DFT results

At the PBEsol level, LaCaSi4 (I-4m2, no. 119) (with the lattice vectors of SrCaSi4) shows an ab-plane electron-phonon resistivity at 300 K of 27.27 micro-ohm cm, a phonon contribution to the c-axis resistivity at 300 K of 54.68 micro-ohm cm, a λ of 0.507 and an electron mean free path (EMFP) at 300 K of 5.965 nm. According to r2SCAN, PdCu2 (C2/m, no. 12) (-1.2% [100] uniaxial strain) has a cell volume per atom of 12.7 A^3/atom. At the PBEsol level, TiNi6Si4 (P-6m2, no. 187) shows a bulk modulus B0 of 204 GPa. At the r2SCAN+D3(BJ) level, Rb2TeO2F4 (I4/m) (-2.4% uniaxial strain along [001]) shows a cell volume per atom of 18.1 A^3/atom. According to HSE06, RhPtZnSn (Pmmm, no. 47) has a lowest zone-center optical phonon frequency (negative if imaginary) of 80.94 cm-1. At the HSE06 level, LiTaIrGa (F-43m) shows a me* of 0.38 m₀. According to HSE06, Pt3Pd3Ag3In2Ga (Cmm2) has a mean density of states in a window of roughly ±0.4 eV centred on EF of 0.243 states/eV per atom. According to GFN1-xTB (tight binding), Ga6P5Sb (P3m1, no. 156) has a GH of 25.64 GPa, a Hill-averaged Young's modulus of 68.21 GPa, a C11 of 98.88 GPa, a C12 of 63.90 GPa, a C13 of 33.67 GPa and a C33 of 142.6 GPa. At the PET-OMat-S (machine-learned potential) level, Na2In4ICl5 (C2/m) shows a formation energy from the elements of -1.20 eV atom⁻¹. According to r2SCAN, ordered Mg0.5Cd0.5Se (R3m, no. 160) has a cell volume per atom of 27.5 A^3/atom. According to PBEsol, NbZn3Pt4 (I4/mmm, no. 139) has a longitudinal wave velocity of the polycrystalline aggregate of 4.435 km s⁻¹, a shear sound speed (polycrystalline) of 2.043 km s⁻¹ and a θD from elastic constants of 279.8 K. At the LDA level, L12 TiZn3 (Pm-3m) shows a cell volume per atom of 13.8 A^3/atom. Experimentally, it has a volume of 15.20 Å³/atom (diffraction). According to PBEsol, CaHg2ZnS4 (P3m1, no. 156) (remark: doubtful) has a c-axis component of the lattice thermal conductivity tensor at 300 K of 0.491 W/m·K. According to LDA, TiNbVBi (I4/mmm, no. 139) ((100) biaxial strain, ε = +1%) has a mean density of states in a window of roughly ±0.2 eV centred on EF of 0.809 states/eV per atom. According to HSE06, Ag3TiAl4 (P4/mmm, no. 123) has a cell volume per atom of 16.5 A^3/atom. According to r2SCANh, SnSi3 (P3m1) (at 2 GPa) has a calculated bandgap energy of 0.53 eV.